When alpha-N [Pa-3] is calculated with B1WC, the calculated min. direct gap is 9.303 eV. As measured, N2 (Pa-3) has an optical gap of 8.5 eV (film, 6 K, VUV absorption). We ran HSE06 on CuGaBr4 [I-4] and found that its calculated min. direct gap is 3.408 eV and its hole conductivity effective mass (directional harmonic mean) is 1.633 m₀. We ran evGW0@PBEsol on hexagonal RbScO₂ [No. 194] (under 1.5 GPa) and found that its calculated min. direct gap is 6.301 eV. When tetragonal Al₂PBi [No. 122] is calculated with HSE06, the calculated min. direct gap is 1.473 eV. We ran DSH on tetragonal PoAlGaS₄ [No. 82] and found that its calculated min. direct gap is 3.248 eV. We ran PBEsol on CdZnGeSe4 [I-4] (+2.4% uniaxial strain along [100]) and found that its calculated min. direct gap is 0.778 eV. When AgTl2GaF6 [P-3m1] is calculated with HSE06, the calculated min. direct gap is 5.092 eV. We ran r²SCAN+SOC on trigonal ordered Hf₀.₅Zr₀.₅S₀.₇₅Se₁.₂₅ [No. 156] (ε_biax = +1.5% in the (0001) plane) and found that its calculated min. direct gap is 1.185 eV. When orthorhombic In₂SSe₂ [No. 44] is calculated with vdW-DF3-opt1, the calculated min. direct gap is 0.695 eV. When trigonal CsYSnCl₆ [No. 149] (ε_biax = -1.5% in the (0001) plane) is calculated with r2SCAN, the calculated min. direct gap is 4.380 eV. We ran HSE06+D3 on rhombohedral Sr₂TeBr₂ [No. 166] (ε_[0001] = +1.5%, uniaxial) and found that its calculated min. direct gap is 4.003 eV, its E_strained − E_unstrained is 0.203 meV per atom and its uniaxial tensile stress (negative in compression) is 0.179 GPa. When rhombohedral HfSeH₂ [No. 160] is calculated with GW (G0W0 from HSE06), the calculated min. direct gap is 1.673 eV.